DFT results

- Mn2SeTe (P-6m2), (0001)-plane biaxial strain: +1.2%: PBEsol largest local spin magnetic moment μ_spin 3.998 Bohr magnetons
- BaSrZr2O6 (Amm2), -3% biaxial strain in the (100) plane: MACE-MPA-0 (machine-learned potential) E_strain 29.88 meV atom⁻¹, half-trace of the in-plane stress tensor (compression negative) -11.39 GPa
- wurtzite CdS (P63mc): PBE c33 87.25 GPa, c44 15.22 GPa, ν (Hill average) 0.354, longitudinal acoustic velocity (polycrystalline average) 4.088 km s⁻¹, transverse elastic wave velocity in the polycrystal 1.944 km s⁻¹, Debye temperature Θ_D from the average sound velocity 220.0 K; vs experimental value: C33 93.8 GPa (hexagonal, single crystal, constant electric field), C44 14.8 GPa (wurtzite), Poisson's ratio 0.38 (hexagonal, 293 K, polycrystal average from single-crystal data), longitudinal speed of sound 4.24 km/s (wurtzite), transverse speed of sound 1800 m/s (hexagonal, class 6mm, piezoelectrically stiffened shear mode v4D), Debye temperature 215 K (hexagonal)
- TiZrPb2O6 (Amm2): HSE06 calculated minimum direct energy gap 3.329 eV
- NaCd (Pmmn), -2.4% uniaxial strain along [100]: PBEsol calculated band gap 0.0 eV
- CoPt2Ni2Si4 (P3m1): SevenNet-0 (machine-learned potential) formation energy per atom -0.4 eV/atom
- SiC3 (P-4m2), (001)-plane biaxial strain: +3%: PBEsol cell volume per atom 8 Å³ per atom
- ZrO2 (P4_2/nmc), +2% biaxial strain in (001), no Poisson relaxation: PBE (remark: without LO-TO splitting) ω_max(Γ) 594 cm⁻¹; vs experimental value: unstrained ZrO2 (tetragonal, P42/nmc): highest zone-centre phonon 648 cm⁻¹ (powder, Raman spectroscopy)
- 1T-HfTe2 (P-3m1): LDA cell volume per atom 27 Å³ per atom
- MoNb (P4/mmm), keeping the NbRh lattice: PBEsol average distance from each atom to its closest neighbor 2.769 Å, ⟨d_NN⟩ (Mo site, 12-fold coordination) 2.789 Å
- Ge2BiSbS5 (Cm), -0.5% [001] uniaxial strain: r2SCAN first-shell Ge bond distance (max.) 3.462 Å, average strain perpendicular to the loading direction 0.129 %
- NbHf2CN2 (P-3m1): r2SCAN DOS near E_F (about ±0.2 eV) 0.291 states/eV per atom
- Ge3C (P3m1): LDA DOS near E_F (about ±0.2 eV) 0.117 states/eV per atom
- MoSi2-type PdTi2 (I4/mmm): r2SCAN+rVV10 DOS near E_F (about ±0.2 eV) 0.574 states/eV per atom, average electron speed at the Fermi level 4.490 10⁵ m/s
- Zn5CoO6 (P3m1): rigid-ion Morse (force field) c44 42.53 GPa, ν (Hill average) 0.380, longitudinal acoustic velocity (polycrystalline average) 5.851 km s⁻¹, transverse elastic wave velocity in the polycrystal 2.575 km s⁻¹, Debye temperature Θ_D from the average sound velocity 381.4 K
- TiCrCN (Cm): MACE-MPA-0 (machine-learned potential) cell volume per atom 9 Å³ per atom
- ZnCdMgO3 (P2_1), (001)-plane biaxial strain: -1.5%: vdW-DF-C09 hole effective mass m_h* harmonically averaged over directions 0.713 m_0
- SbScSe2Te (R3m): SevenNet-0+D3(BJ) (machine-learned potential) (remark: doubtful: it relaxed to a cell whose proportions differ from the given one's by over 8%) c44 9.72 GPa, ν (Hill average) 0.380
- InBaO2I (Cmcm): PBEsol G_VRH 16.73 GPa, aggregate Young's modulus Y (VRH) 43.13 GPa, ν (Hill average) 0.289, longitudinal acoustic velocity (polycrystalline average) 3.223 km s⁻¹, transverse elastic wave velocity in the polycrystal 1.756 km s⁻¹
- Mo4SSe7 (P3m1): rev-vdW-DF2 (remark: doubtful) m_e* 0.64 m_0
- NaTl-type ZnLi: PBE formation energy per atom -0.2 eV/atom
- CdZnCa8O10 (R-3m): PBE m_e* 0.85 m_0
- AlGa2YN4 (Pm): HSE03 calculated band gap 2.6 eV
- WTe2, sheet, ε_xx = +3%, other strain components zero, x ∥ shortest lattice vector: SCAN E_vac − E_CBM 3.9 eV
- LiBe2SiGe (P4/nmm): r2SCAN DOS near E_F (about ±0.2 eV) 0.204 states/eV per atom
- In4TeSeS2 (P3m1): SevenNet-l3i5+D3(BJ) (machine-learned potential) bulk modulus 30 GPa
- Na6SbBi (P-6m2): PBE bulk modulus 17 GPa
- Ge2Ga2Se5 (P-3m1): LDA cell volume per atom 21 Å³ per atom
- HgI2-type ZnCl2: PBE+D3(BJ) G_VRH 9.65 GPa, aggregate Young's modulus Y (VRH) 24.70 GPa, c11 59.18 GPa, c12 1.31 GPa, c13 12.01 GPa
- Mg3Sb2 (P-3m1), +1% biaxial strain in the (11-20) plane: PBEsol (remark: without LO-TO splitting) ω_max(Γ) 243 cm⁻¹
- Hf3SnO8 (P2/m), at 3 GPa: PBE cell volume per atom 12 Å³ per atom
- Ga3Au (Amm2), +4.5% shear deformation between [010] and [100]: r2SCAN DOS near E_F (about ±0.2 eV) 0.342 states/eV per atom, average electron speed at the Fermi level 10.75 10⁵ m/s